According to DFT (r2SCAN), Zr3Te4 (P63/m) has a crystal density of 6.08 g/cm^3, an energy above the convex hull of competing phases of -19 meV per atom, a cohesive energy Ec of 4.82 eV atom⁻¹ and a density of states at the Fermi level of 0.28 per eV per atom.

According to DFT (r2SCAN), rhombohedral Sc₄Ti₃ReN₈ (R3̄m, no. 166) has a heat of formation of -1.80 eV atom⁻¹.

According to DFT (r2SCAN), the (111) face of triclinic Cs₂₄Sn₇As₂Te₂₃ (P1, no. 1) has a surface energy γ of 0.18 J/m^2.

At the DFT (r2SCAN) level, triclinic Zn₈Ge₆IrNbO₂₄ (P1̄, no. 2) shows a separation ΔE between the top valence band and the next lower band at the hole band edge of 0.23 eV, a minimum energy spacing between the highest and second-highest valence bands near the band edge of 0.09 eV and a splitting between the spin-up and spin-down valence band maxima of 0.00 eV.

According to r²SCAN+rVV10, the (110) face of cubic BiCoS (P2₁3, no. 198) (no spin) (remark: may be polar) has a surface energy γ of 1.11 J/m^2.

At the r²SCAN+rVV10 level, orthorhombic LaRh₂As (Pnma, no. 62) shows a net magnetization of 0.00 Bohr magnetons per atom.

At the DFT (r2SCAN) level, a neutral missing Cd atom in orthorhombic Li₂Mg₁₁Cd₄Ge₂Te₁₈ (C222, no. 21) shows a ΔM_tot per vacancy of 1.99 μ_B.

According to DFT (r2SCAN), hexagonal Hf₅As₄ (P6₃/mcm, no. 193) has a heat of formation of -0.89 eV atom⁻¹.

At the DFT (r2SCAN) level, monoclinic CaGa₂O₄ (P2₁/c, no. 14) shows an average volume per atom of 13.0 A^3/atom. When it is measured, the volume is 13.29 Å³/atom (diffraction).

According to r²SCAN+rVV10, monoclinic RbAsS₆ (P2₁/m, no. 11) has a calculated energy band gap of 1.59 eV.

At the DFT (r2SCAN) level, orthorhombic Lu₂Hf₂WSi₄ (Pnma, no. 62) shows a heat of formation of -0.79 eV atom⁻¹.

At the r²SCAN+rVV10 level, the (110) face of monoclinic Rb₂NiTe₂ (C2/m, no. 12) (no spin) shows a surface energy γ of 0.31 J/m^2.

At the DFT (r2SCAN) level, monoclinic W₁₆Mo₁₅Ru (Cm, no. 8) shows a net magnetization of 0.00 Bohr magnetons per atom.

At the DFT (r2SCAN) level, Hf11N12 (P-3m1) shows a crystal density of 13.10 g/cm^3, an energy above the convex hull of competing phases of 88 meV per atom, a cohesive energy Ec of 7.36 eV atom⁻¹ and a density of states at the Fermi level of 0.23 per eV per atom.

At the DFT (r2SCAN) level, cubic Li₆O(AsO₄)Cl (F4̄3m, no. 216) shows an average volume per atom of 11.3 A^3/atom.

At the DFT (PBEsol) level, RbHf2N3 (P-3m1) shows a crystal density of 9.47 g/cm^3 and an energy above the convex hull of competing phases of -64 meV per atom.

At the r²SCAN+rVV10 level, the (201) surface of GdCuCd7Zn7Te8Se8 (Cm) (remark: may be polar) shows a surface energy γ of 0.51 J/m^2.

According to DFT (PBEsol), the (101̄1) face of hexagonal Pt₂ZrAl (P6₃/mmc, no. 194) has a workfunction of 3.77 eV.

At the DFT (r2SCAN) level, tetragonal BaO₂ (I4/mmm, no. 139) shows a static dielectric constant of 14.0. Experimentally, BaO2 (I4/mmm) has a static permittivity of 10.7 (C11, at 2 MHz).

At the DFT (r2SCAN) level, Ti10BSb6 (P-31m) shows a crystal density of 6.73 g/cm^3, an energy above the convex hull of competing phases of -12 meV per atom, a cohesive energy Ec of 4.65 eV atom⁻¹ and a density of states at the Fermi level of 0.67 per eV per atom.

At the r²SCAN+rVV10 level, Ca2PbF6 (I4/mmm) shows a G-modulus of 36 GPa and an elastic modulus (E) of 95 GPa.

At the DFT (r2SCAN) level, hexagonal DyMnGa (P6̄2m, no. 189) (remark: 4f moments left out; the magnetic order is undecided) shows a max. atomic moment of 4.09 μ_B, a saturation magnetization of 0.29 T, an abs(P(EF)) of 32 % and an energy of the lowest non-ferromagnetic order relative to the ferromagnetic state of -183 meV per magnetic atom.

At the DFT (r2SCAN) level, the (100) surface of Ba2Pd3PtTl2In2 (P-4m2) shows a surface energy γ of 0.69 J/m^2.

According to r²SCAN+rVV10, trigonal CaAuAlF₁₀ (P3, no. 143) has a G-modulus of 4 GPa and an elastic modulus (E) of 10 GPa.

At the r²SCAN+rVV10 level, Rh2O3(III)-type In₂O₃ shows an incompressibility of 181 GPa. When it is measured, the bulk modulus is 189 GPa (powder, synchrotron XRD in a diamond anvil cell).

At the DFT (r2SCAN) level, hexagonal TbPt₂Sn (P6₃/mmc, no. 194) shows a crystal density of 13.72 g/cm^3, an energy above the convex hull of competing phases of -26 meV per atom and a density of states at the Fermi level of 0.45 per eV per atom.

At the r²SCANh level, hexagonal CsGdO₂ (P6₃/mmc, no. 194) shows a heat of formation of -2.80 eV atom⁻¹.

According to DFT (r2SCAN), Fe9Ni16Ag2Hg (P4/mmm) has an average volume per atom of 13.4 A^3/atom.

According to DFT (r2SCAN), Li7AlNb2O10 (P2/c) has an incompressibility of 104 GPa.

At the DFT (r2SCAN) level, orthorhombic In₂GaAlAs₄ (P222₁, no. 17) shows an average volume per atom of 25.4 A^3/atom.

At the hybrid DFT (HSE06) level, GdZr6TaO16 (P1) shows a calculated energy band gap of 5.00 eV.

At the hybrid DFT (HSE06) level, h-MgO (P6₃/mmc, no. 194) shows a calculated smallest valence-to-conduction band separation at the same k-point of 5.05 eV. When MgO (Fm-3m) is measured, the band gap is 7.8 eV.